Simulation summary

compound  symmetry  system  functional  remark  result  experiment
hafnium ditelluride  No. 164  at 4 gigapascals  PBE+D3(BJ)  -  change in volume -8.522 %  -
PdCoOS  R3m  -  SevenNet-l3i5 (machine-learned potential)  -  volume 13 Å³/atom  -
MnFeGa₄O₈  No. 216  uniaxial strain ∥ [110]: -3.6%  r2SCAN meta-GGA  not the ground state  volume 11 Å³/atom  -
NaLi₂CuO₂  No. 107  biaxial ε∥ = +1.5%, (001) plane  DFT (PBEsol)  -  lattice constant a 3.670 Å; lattice constant c 10.51 Å; density 3.107 g/cm³; mean distance to the nearest neighbour 1.932 Å; shortest distance from Cu to its first shell of neighbours 1.787 Å; longest distance from Cu to its first shell of neighbours 1.810 Å  -
Fe4TeSeO12  Cmmm  -  DFT (PBEsol)  -  magnetic moment 0.3 μB/atom  -
ordered In₀.₅Al₀.₅P  No. 115  -  MACE-MPA-0 (machine-learned potential)  -  lowest optical phonon at the zone centre (negative if imaginary) 110.1 cm⁻¹  -
1T-niobium ditelluride  No. 164  biaxial ε∥ = +1.5%, (0001) plane  vdW-DF-C09  -  density of states within about 0.2 eV of the Fermi level 0.695 states/eV per atom; mean Fermi velocity 4.169 10⁵ m/s; mean in-plane stress, positive in tension 1.598 GPa  -
2H-SnS2  P-3m1  -1.6% biaxial strain in the (0001) plane  GLLB-SC  -  calculated band gap 2.5 eV  unstrained SnS2 (2H polytype, hexagonal layered, P-3m1): band gap 2.25 eV (single crystal, 300 K, FTIR optical absorption)